According to AM05, tetragonal Ga<sub>2</sub>In<sub>2</sub>Ba (I4/mmm, tetragonal) (at 4 GPa) has an average volume per atom of 24 Å³/atom.
According to r²SCAN+D3(BJ), orthorhombic GaLuTe<sub>3</sub> (Cmc2<sub>1</sub>, orthorhombic) has an average volume per atom of 33 Å³/atom.
At the PET-OMat-S+D3(BJ) (machine-learned potential) level, trigonal InSiS<sub>3</sub> (P-31m, trigonal) shows an average volume per atom of 22 Å³/atom.
According to vdW-DF-C09, Hf3Mn2Pd (P4/mmm) has an average volume per atom of 16 Å³/atom.
According to DFT (PBEsol), Cs2RbMg3H9 (R-3m) has an average volume per atom of 16 Å³/atom.
At the r²SCAN+rVV10 level, orthorhombic BN (Fmm2, orthorhombic) shows an average volume per atom of 9 Å³/atom. As measured, BN (F-43m) has a volume of 5.91 Å³/atom (diffraction).
According to DFT (PBEsol), rhombohedral PbAg<sub>2</sub>SrCl<sub>6</sub> (R-3, rhombohedral) (at 1.5 GPa) has an average volume per atom of 27 Å³/atom.
At the DFT (PBEsol) level, tetragonal SnLa<sub>3</sub>C (I4mm, tetragonal) shows an average volume per atom of 28 Å³/atom.
According to DFT (PBEsol), CdS (P63mc) has an average volume per atom of 25 Å³/atom. Measurements on CdS (F-43m) find a volume of 24.81 Å³/atom (diffraction).
At the DFT (r2SCAN) level, monoclinic ordered Sc<sub>0.25</sub>In<sub>0.25</sub>Al<sub>0.5</sub>N (Cm, monoclinic) shows an average volume per atom of 10 Å³/atom.
At the hybrid DFT (HSE06) level, rhombohedral Sn<sub>2</sub>Pb<sub>3</sub>S<sub>2</sub>Se<sub>3</sub> (R3m, rhombohedral) shows an average volume per atom of 27 Å³/atom.
At the hybrid DFT (HSE06) level, KAgAlGaS4 (I-4) shows an average volume per atom of 24 Å³/atom.
At the r²SCAN+SOC level, rock-salt PbS shows an average volume per atom of 26 Å³/atom. Experiment gives it a volume of 26.15 Å³/atom (diffraction).
According to DFT (r2SCAN), BaPtSi3 (I4mm) has an average volume per atom of 20 Å³/atom.
At the DFT (r2SCAN) level, triclinic AlLaTe<sub>2</sub> (P1, triclinic) shows an average volume per atom of 30 Å³/atom.
At the hybrid DFT (HSE06) level, monoclinic Lu<sub>4</sub>PAsBiSb (P2/m, monoclinic) shows an average volume per atom of 25 Å³/atom.
At the B1WC level, tetragonal In<sub>2</sub>CdGeAs<sub>4</sub> (I-42m, tetragonal) shows an average volume per atom of 26 Å³/atom.
At the DFT (PBEsol) level, monoclinic AuInAs<sub>2</sub> (P2/m, monoclinic) shows an average volume per atom of 22 Å³/atom.
According to r²SCAN+D3(BJ), tetragonal NaKCsH<sub>2</sub>F (I4mm, tetragonal) has an average volume per atom of 22 Å³/atom.
At the DFT (r2SCAN) level, W4Nb3Mo (Cm) shows an average volume per atom of 17 Å³/atom.
According to r²SCAN+D4, trigonal Zn<sub>3</sub>Hg<sub>2</sub>MgS<sub>6</sub> (P3m1, trigonal) (at 0.5 GPa) has an average volume per atom of 22 Å³/atom.
According to r²SCAN+D3(BJ), PtSeSO8 (Cm) (-0.8% biaxial strain in the (010) plane) has an average volume per atom of 14 Å³/atom.
At the SevenNet-l3i5 (machine-learned potential) level, Zr6InGa (Pm-3) shows an average volume per atom of 22 Å³/atom.
At the r²SCANh level, B4PAs2Sb (R3m) shows an average volume per atom of 14 Å³/atom.